Calculated properties

Q: What does PET-OMat-S (machine-learned potential) give for a neutral Nb vacancy (6-fold site) in Nb2S3Te (space group P3m1) (24-atom cell, from the pure elements) (remark: doubtful: it includes the strain energy of another functional's geometry)?
A: The E$_{f}$ is 5.66 eV.

Q: What does revTPSS give for the (001) surface of rutile SnO2 (space group P42/mnm) (8.0 Å film)?
A: The E$_{vac}$ − E$_{CBM}$ is 5.62 eV.
In the lab, SnO2 (rutile, P42/mnm) shows an electron affinity of 4.5 eV (approximate, from conduction band minimum versus vacuum).

Q: What does PBEsol give for the neutral Ga self-interstitial in zinc-blende GaAs (arsenic-rich, 54 atoms/cell) (remark: doubtful)?
A: The E$_{f}$ is 2.81 eV.

Q: What does PBEsol+D3(BJ) give for a sheet of BiSbSe2Te (space group R3m) (1 layer)?
A: The computed E$_{g}$^dir is 1.186 eV.
Experiment gives bulk BiSbSe2Te (tetradymite solid solution, R-3m) a band gap of 0.3 eV (77 K, scanning tunneling spectroscopy).

Task: estimate the LDA result for the (11$\bar{2}$0) facet of hcp Al (7.1-Å-thick slab) (remark: doubtful).
Answer: density of states N(E) averaged over approximately E$_{F}$ ± 0.2 eV 0.477 states/eV per atom

Task: estimate the GFN1-xTB (tight binding) result for Sn$_{3}$Si$_{4}$ (space group R3m).
Answer: G$_{H}$ 15.96 GPa, VRH-averaged elastic modulus E 43.66 GPa, C$_{11}$ 69.23 GPa, C$_{12}$ 49.05 GPa, C$_{13}$ 37.43 GPa and C$_{33}$ 113.9 GPa

Task: estimate the PET-OMAD-S (machine-learned potential) result for a neutral vacancy on the C sublattice in NbTaC$_{2}$ (space group R$\bar{3}$m) (28-atom simulation cell, with respect to the elemental phases).
Answer: E$_{f}$ 0.13 eV

Task: estimate the LDA result for the (110) surface of CrS2 (space group I-42d) (9.0 Å film).
Answer: density of states N(E) averaged over approximately E$_{F}$ ± 0.2 eV 0.372 states/eV per atom, spin polarization around the Fermi energy 93.75 % and maximum site-projected spin moment 3.293 Bohr magnetons

Q: What does PBEsol give for MoHfN$_{2}$ (space group P$\bar{6}$m2)?
A: The volume per atom is 10.7 Å³/atom.

Task: estimate the PBEsol result for In$_{4}$P$_{2}$AsSb (space group Pm).
Answer: lattice constant a 7.465 Å, lattice parameter b 4.301 Å, lattice parameter c 7.482 Å, crystal density 5.263 g/cm^3, mean nearest-neighbor separation 2.593 Å and mean bond length at the In site for 4-fold coordination 2.642 Å

Q: What does LDA give for the (111) surface of vacancy-ordered double perovskite Rb2TiCl6 (space group Fm-3m) (17.1 Å film) (remark: doubtful: it includes the strain energy of another functional's geometry)?
A: The surface energy σ is 0.15 J m⁻².

Task: estimate the r2SCAN result for TaYS$_{6}$ (space group Pm).
Answer: computed VBM–CBM gap 0.00 eV

Q: What does PBE give for the (11$\bar{2}$0) facet of Pb$_{2}$SeTe (space group R$\bar{3}$m) (8.8-Å-thick slab)?
A: The E$_{vac}$ − E$_{CBM}$ is 3.77 eV.

Q: What does PBE give for SnTi$_{2}$O$_{6}$ (space group C222)?
A: The volume per atom is 21.4 Å³/atom.

Q: What does PET-OMat-S (machine-learned potential) give for a neutral Ir antisite on the La site in IrLaSi$_{3}$ (space group I4mm) (25-atom simulation cell, with respect to the elemental phases)?
A: The E$_{f}$ is 4.41 eV.

Task: estimate the PBEsol result for Na$_{2}$BrCl (space group P4/mmm).
Answer: G$_{H}$ 13.64 GPa, VRH-averaged elastic modulus E 34.39 GPa, highest Γ-point phonon frequency of the simulation cell 181.4 cm^-1, mixing energy relative to NaBr and NaCl in the Fm$\bar{3}$m structure 11.82 meV atom⁻¹, Poisson's ratio (Hill) 0.261 and v$_{L}$ (polycrystal) 3.883 km/s

Q: What does LDA give for C on the N site in Li$_{3}$N (space group P6/mmm) (biaxial ε$_{∥}$ = +1% on (0001), doping level 1/8)?
A: The net spin magnetic moment per cell is 1 Bohr magnetons and the maximum site-projected spin moment is 0.572 Bohr magnetons.

Task: estimate the PET-MAD-S 1.6+D3(BJ) (machine-learned potential) result for Zr$_{2}$Zn$_{4}$SiGeN$_{8}$ (space group P1).
Answer: formation energy per atom -0.90 eV/atom

Q: What does HSE06@PBE give for MoWS$_{2}$Se$_{2}$ (space group Cm)?
A: The computed E$_{g}$^dir is 1.862 eV.
In experiments on MoWS2Se2 (alloy, P63/mmc), the optical gap is 1.74 eV (nanostructure, UV-Vis absorbance).

Q: What does PBEsol give for the (001) surface of SnS2 (space group Fd-3m) (5.2 Å film)?
A: The mean nearest-neighbor separation is 2.472 Å, the slab thickness between the outermost nuclei is 2.935 Å and the min. internuclear distance is 2.456 Å.

Task: estimate the HSE06@PBE result for Na$_{4}$OBr$_{2}$ (space group I4/mmm).
Answer: computed E$_{g}$^dir 3.808 eV

Task: estimate the PBE result for a sheet of Ga$_{5}$Al$_{3}$Te$_{2}$Se$_{2}$S$_{4}$ (remark: doubtful).
Answer: E$_{vac}$ − E$_{CBM}$ 3.84 eV

Q: What does MACE-MPA-0 (machine-learned potential) give for NiPtMnCo$_{2}$Fe$_{5}$ (space group Pm)?
A: The G$_{H}$ is 55.44 GPa, the VRH-averaged elastic modulus E is 149.8 GPa, the highest Γ-point phonon frequency of the simulation cell is 249.9 cm^-1, the Poisson's ratio (Hill) is 0.351, the v$_{L}$ (polycrystal) is 5.006 km/s and the polycrystalline shear wave velocity is 2.400 km/s.

Task: estimate the PET-OMat-S (machine-learned potential) result for AuPt (space group P4/mmm).
Answer: volume per atom 16.7 Å³/atom

Task: estimate the PBE result for the (0 1 0) facet of NiFeB$_{2}$ (space group P2$_{1}$/m) (4.5-Å-thick slab) (remark: doubtful).
Answer: density of states N(E) averaged over approximately E$_{F}$ ± 0.2 eV 0.655 states/eV per atom

Q: What does PET-MAD-S 1.6 (machine-learned potential) give for a neutral vacancy on the S sublattice (site 6 of 6) in Zn$_{2}$CdS$_{3}$ (space group P3m1) (36-atom simulation cell, with respect to the elemental phases)?
A: The E$_{f}$ is 3.71 eV.

Q: What does PBE give for Sb on the Sn site in ilmenite-type SnZnO$_{3}$ (space group R$\bar{3}$) (1 of 8 replaced)?
A: The lattice constant a is 5.396 Å, the lattice parameter c is 14.34 Å, the average of the 6 shortest interatomic distances from the doping site is 2.053 Å and the change in cell volume per atom is 1.007 %.

Task: estimate the PBEsol result for Sc$_{2}$LiNaTe$_{4}$ (space group P4/mmm) (remark: doubtful: the average over energy may be far from the value at the Fermi level itself, and can even change the other way).
Answer: density of states N(E) averaged over approximately E$_{F}$ ± 0.4 eV 0.239 states/eV per atom

Task: estimate the HSE03 result for Ga$_{5}$P$_{3}$As$_{2}$ (space group R3m).
Answer: computed VBM–CBM gap 1.58 eV
As measured, GaAs0.4P0.6 (alloy, F-43m) has a band gap of 2.1 eV (300 K).

Task: estimate the rev-vdW-DF2 result for W$_{3}$S$_{3}$TeSe$_{2}$ (space group Cm).
Answer: wavenumber of the lowest-lying optical phonon at the Brillouin zone centre (negative if imaginary) 101.2 cm^-1

Q: What does PBEsol+D3(BJ) give for Pb substituting for Al (next to 1 Ga and 3 Se) in a sheet of Al2InGaTeSe3 (1 in 8) (remark: doubtful: it includes the strain energy of another functional's geometry)?
A: The energy of substitution is 1.79 eV.

Q: What does PBE give for PbK$_{2}$P$_{3}$ (space group R$\bar{3}$m)?
A: The formation energy per atom is 0.03 eV/atom.